Simulation summary

1. ScZnAlO4 (R3m, #160): PBEsol bulk elastic modulus 185 GPa
2. Zn3Te2S (Cmc21, #36): MACE-MPA-0+D3(BJ) (machine-learned potential) bulk elastic modulus 56 GPa
3. SnPbZrTiO6 (Imm2, #44), -1.2% isotropic strain within the (001) plane: PBEsol (remark: doubtful) average electron effective mass 0.93 m_e
4. Al2PAs (R3m, #160): PBEsol (remark: doubtful: it includes the strain energy of another functional's geometry) formation enthalpy -0.49 eV per atom
5. YLuO3 (P3m1): r2SCAN density 7.868 g cm⁻³, nearest-neighbor distance averaged over all atoms 2.246 angstrom, lattice constant a 3.620 angstrom, lattice parameter c 5.800 angstrom, mean bond length between the Lu site and its 4 nearest neighbours 2.183 angstrom
6. Cu5Co3 (P-6m2), at 12 GPa: SevenNet-0 (machine-learned potential) volume per atom 11.8 Å^3/atom
7. ZnSnN2 (P-6m2, #187): vdW-DF average DOS within approximately ±0.2 eV of the Fermi level 0.367 states/eV per atom
8. Ag: LDA volume per atom 16.3 Å^3/atom [experiment: volume 17.05 Å³/atom (293 K, diffraction)]
9. In3Al2BAs6 (Cm): PBE volume per atom 24.5 Å^3/atom
10. Ca3SbN (Pm-3m): PBE volume per atom 23.3 Å^3/atom [experiment: volume 22.87 Å³/atom (diffraction)]
11. Sc2O2Te (I4/mmm, #139), -1% uniaxial strain parallel to [001]: rSCAN computed direct gap Eg,dir 2.003 eV
12. Ge3N4 (I-43d, #220): PBE volume per atom 11.7 Å^3/atom
13. PbSnSTe (R3m, #160), +1.2% isotropic strain within the (0001) plane: PBEsol (remark: doubtful: the gap is so narrow that the bands may be crossed or inverted) computed direct gap Eg,dir 0.131 eV
14. Al4PAs3 (I-42m, #121): GFN1-xTB (tight binding) shear modulus (VRH average) 30.71 GPa, polycrystalline Young's modulus (Hill) 80.13 GPa, elastic stiffness constant C11 94.73 GPa, elastic stiffness constant C12 55.18 GPa, elastic stiffness constant C13 55.51 GPa, elastic stiffness constant C33 93.69 GPa
15. Ta3WN4 (Imm2, #44), -1% isotropic strain within the (010) plane: r2SCAN average DOS within approximately ±0.2 eV of the Fermi level 0.278 states/eV per atom, strain energy 5.502 meV atom⁻¹, average in-plane stress (tensile positive) -8.222 GPa
16. YNi4B (P6/mmm, #191), +1.5% uniaxial strain parallel to [11-20]: r2SCAN average DOS within approximately ±0.4 eV of the Fermi level 0.535 states/eV per atom
17. ZrNiCu (P-62m, #189), +1.5% uniaxial strain parallel to [1-100]: PET-OMAD-S (machine-learned potential) volume per atom 14.5 Å^3/atom
18. InGa2Al2As5 (Cm, #8), uniaxially strained by +2% along [010], zero transverse strain: PBE nearest-neighbor distance averaged over all atoms 2.511 angstrom, d_min(As–first shell) 2.480 angstrom, maximum distance from As to its first-shell neighbors 2.671 angstrom
19. HfSnSe4 (Imma): MS2 computed bandgap energy 0.00 eV
20. PbGa2O4 (Cc, #9): PBE (remark: doubtful) directionally averaged hole effective mass (harmonic mean) 2.646 m_e
21. BaAl4 (I4/mmm, #139), uniaxially strained by +1.5% along [001], zero transverse strain: r2SCAN average DOS within approximately ±0.2 eV of the Fermi level 0.247 states/eV per atom, strain energy 1.792 meV atom⁻¹, uniaxial normal stress (compression negative) 1.674 GPa
22. YSc4GaN6 (Cm, #8), +0.5% isotropic strain within the (100) plane: r2SCAN average electron effective mass 0.30 m_e
23. MoCoAl10 (R-3, #148), +0.8% isotropic strain within the (0001) plane: PBEsol lattice constant a 4.920 angstrom, lattice parameter c 25.73 angstrom, density 3.923 g cm⁻³, nearest-neighbor distance averaged over all atoms 2.657 angstrom, d_min(Mo–first shell) 2.709 angstrom, maximum distance from Mo to its first-shell neighbors 2.841 angstrom
24. RbYOSe (Pmm2, #25): r2SCAN (remark: doubtful) directionally averaged hole effective mass (harmonic mean) 0.655 m_e